With rev-vdW-DF2, we obtain for rhombohedral tin zinc selenide SnZnSe$_2$ (space group #160) (remark: doubtful) a c lattice constant of 24.04 Å.

Calculations on monoclinic Al$_2$AsN (space group #8) (-0.5% equibiaxial strain in (010)) with revTPSS yield a N(E) within ~0.2 eV of E$_F$ of 0.026 states/eV per atom.

With r2SCAN+rVV10, we obtain for β-silicon tetrabromide (-0.75% uniaxial deformation along [001]) a CBM effective mass of 0.68 mₑ.

Calculations on tetragonal ordered Cd$_{0.5}$Hg$_{0.5}$Se (space group #115) ((001)-plane biaxial strain: -4.5%, cell clamped out of plane) with PBE0 yield a calculated bandgap energy of 1.06 eV.

With PBE+U, we obtain for orthorhombic gadolinium rhenium carbide Gd$_3$ReC$_7$ (space group #63) a magnetization M of 1.91 μB per atom.

Calculations on rhombohedral indium niobium sulfide InNbS$_4$ (space group #166) with MS2 yield a N(E) within ~0.2 eV of E$_F$ of 0.464 states/eV per atom.

With PBE, we obtain for trigonal scandium tantalum indium carbide ScTaInC (space group #156) (ordered, space group P3m1, 17% unlike pairs) a N(E) within ~0.4 eV of E$_F$ of 0.370 states/eV per atom.

With PBE, we obtain for CdV2O6 (space group Fm-3m) a formation enthalpy of -1.81 eV per atom.

With r2SCAN, we obtain for tetragonal strontium bismuth oxide Sr$_4$Bi$_2$O (space group #139) a unit cell dimension a of 5.030 Å, a c lattice constant of 17.55 Å, a crystal density of 5.866 g/cm^3 and a mean NN distance of 2.889 Å. Experimentally, Sr4Bi2O (I4/mmm) has a = 4.995 Å (single crystal, 298 K, single-crystal X-ray diffraction).

With HSE06, we obtain for PbSnSTe (space group P21/m) (remark: doubtful: the step to a band edge, which was taken from another method's bands, may not hold here) a calculated bandgap energy of 0.31 eV.

Calculations on tetragonal TaLi$_2$SbO$_6$ (space group #83) with SevenNet-l3i5 (machine-learned potential) yield an elastic constant C$_{44}$ of 69.62 GPa.

With GFN1-xTB (tight binding), we obtain for zinc-blende GeC (space group F-43m) a relative energy E$_{rel}$ (reference: P63mc structure) of -5.48 meV atom⁻¹.

With GFN1-xTB (tight binding), we obtain for monoclinic ordered Ge$_{0.2}$Si$_{0.8}$C (space group #8) (pressure: 8 GPa) a CBM effective mass of 0.41 mₑ.

Calculations on tetragonal PbTiO3 (space group P4mm) with rev-vdW-DF2 yield a bulk modulus B$_0$ of 81 GPa. In the lab, PbTiO3 (P4mm) shows a bulk modulus of 82.4 GPa (tetragonal perovskite, powder, 298 K, Birch-Murnaghan fit, K0' fixed at 4, diamond-anvil X-ray diffraction).

With LDA, we obtain for tetragonal NbZrCN (space group #123) (+3.6% equibiaxial strain in (001)) a N(E) within ~0.2 eV of E$_F$ of 0.380 states/eV per atom and an average v$_F$ of 7.561 10⁵ m/s.

With LDA, we obtain for cubic niobium arsenide Nb$_3$As (space group #223) (remark: doubtful) a N(E) within ~0.2 eV of E$_F$ of 0.456 states/eV per atom.